DFT results

Zn3Hg2S4Te (Imm2), -1.6% biaxial strain in the (001) plane; Stillinger-Weber (force field); volume per atom 23.2 Å^3/atom
TaW2N3 (R32, rhombohedral); HSE06; volume per atom 10.2 Å^3/atom
manganese monoarsenide (MnAs) (P6_3/mmc, hexagonal); PBEsol; DOS within ~0.2 eV of EF 0.732 states/eV per atom; mean carrier speed at the Fermi energy 3.329 10⁵ m/s; near-EF spin polarization -16.06 %; largest atomic spin magnetic moment 2.486 μB [observed: ordered moment = 3.4 μB (NiAs type, for Mn)]
PdNiPtSi2 (Pmc2_1, orthorhombic), +1.2% biaxial strain in the (100) plane; rMS-RPBEl; theoretical energy band gap 0.00 eV
Cu2Cr3TaS8 (R-3m, rhombohedral); r2SCAN+rVV10 (remark: not the ground state); DOS within ~0.4 eV of EF 0.125 states/eV per atom; near-EF spin polarization 20.02 %; largest atomic spin magnetic moment 2.855 μB
LuCuP2 (P4/nmm, tetragonal); HSE06; theoretical energy band gap 0.00 eV
Ti4VIn3 (I4/mmm, tetragonal), +1% uniaxial strain along [100]; SG4; volume per atom 17.6 Å^3/atom
C15 ScAl2 (Fd-3m, cubic); PBEsol; volume per atom 17.8 Å^3/atom
ScIr2In (Fm-3m, cubic); r²SCAN; lattice parameter a 6.428 angstrom; crystallographic density Dx 13.61 g/cm^3; avg. NN distance rNN 2.783 angstrom
LaAlHfO5 (C2/c, monoclinic); PBEsol; hole effective mass mh* harmonically averaged over directions 2.538 m_0; median optical transition energy 8.807 eV
Ag3PO4 (P-43n), +1.6% uniaxial strain along [001]; r²SCAN; volume per atom 13.7 Å^3/atom [observed: unstrained Ag3PO4 (P-43n): volume = 13.68 Å³/atom (diffraction)]
PdPtB (P2/m), +2.25% biaxial strain in the (001) plane; r2SCAN+SOC; DOS within ~0.2 eV of EF 0.283 states/eV per atom